First-principles data

According to HSE06@PBE, AlIn₃O₆ (R3, No. 146) has a calculated band gap of 3.06 eV.

At the EAM (force field) level, PtCu₃Al₈ (C222, No. 21) (-3% biaxial strain in the (100) plane) shows an energy relative to the unstrained cell of 8.582 meV/atom and a mean in-plane stress, positive in tension of -2.769 GPa.

At the r2SCAN meta-GGA level, Cs₂YAgF₆ (Fm3̄m, No. 225) (+3% biaxial strain in the (110) plane) shows an energy relative to the unstrained cell of 5.638 meV/atom and a mean in-plane stress, positive in tension of 1.487 GPa.

According to GGA-PBE, AuZr₂ (I4/mmm, No. 139) has a lowest optical phonon at the zone centre (negative if imaginary) of 87.13 cm⁻¹.

According to LAK, TiO2 (P3221) has a volume of 20.1 Å³/atom. Experimentally, TiO2 (P42/mnm) has a volume of 10.39 Å³/atom (300 K, diffraction).

According to GFN1-xTB (tight binding), Ti₄CN₃ (Pm3̄m, No. 221) (-1% uniaxial strain along [110]) has an energy relative to the unstrained cell of 0.740 meV/atom and a uniaxial stress, positive in tension of -3.101 GPa.

According to PBEsol+U, Ba₂AlNbO₆ (P4/mmm, No. 123) (remark: doubtful: the gap is so narrow that the bands may be inverted) has a hole mass (harmonic mean over directions) of 1.317 m_e.

According to GGA-PBEsol, Ta3Nb3AsP5 (Cm) (-1.2% uniaxial strain along [001]) has a volume of 15.7 Å³/atom.

At the GGA-PBE level, CdGeN₂ (P3m1, No. 156) shows a volume of 14.4 Å³/atom.

According to PET-MAD-S 1.6 (machine-learned potential), WAl₃N₂ (Imm2, No. 44) (remark: doubtful: it relaxed to a cell whose proportions differ from the given one's by over 8%) has a volume of 11.1 Å³/atom.

At the GGA-PBEsol level, HfNb₂TiC₄ (C2/m, No. 12) (-1.2% biaxial strain in the (001) plane) shows a lattice constant a of 10.33 Å, a lattice constant b of 3.110 Å, a lattice constant c of 5.484 Å, a density of 8.813 g/cm³, a mean distance to the nearest neighbour of 2.190 Å and a shortest distance from Hf to its first shell of neighbours of 2.235 Å.

According to AM05, BO₂N (Pmm2, No. 25) has a calculated smallest direct gap of 0.302 eV.

At the GFN1-xTB (tight binding) level, Ga3AlAs4 (Pm) (+1.5% shear strain between [001] and [100]) shows an energy relative to the unstrained cell of 0.359 meV/atom and a shear stress of 0.336 GPa.

According to HSE06@PBE, a 2D sheet of As₂S₃ (+2% uniaxial strain in its plane, at right angles to a shortest lattice vector) has a calculated smallest direct gap of 3.259 eV.

At the GGA-PBE level, a 2D sheet of Sn₂GeSe₆ (+1.5% biaxial strain in its plane) shows an ionization potential of 6.27 eV.

At the SevenNet-0 (machine-learned potential) level, L10 PtNi (P4/mmm, No. 123) (at 16 GPa) shows a lowest optical phonon at the zone centre (negative if imaginary) of 153.4 cm⁻¹.